Calculations on BaCd2P2 [P-3m1, trigonal] with DD-RSH-CAM with spin-orbit coupling yield a calculated band gap of 1.5 eV. In experiments on BaCd2P2 (P-3m1), the band gap is 1.46 eV (powder, photoluminescence).
Calculations on RbAuC4 [Fmmm] with r2SCAN+rVV10 yield a calculated band gap of 0.0 eV.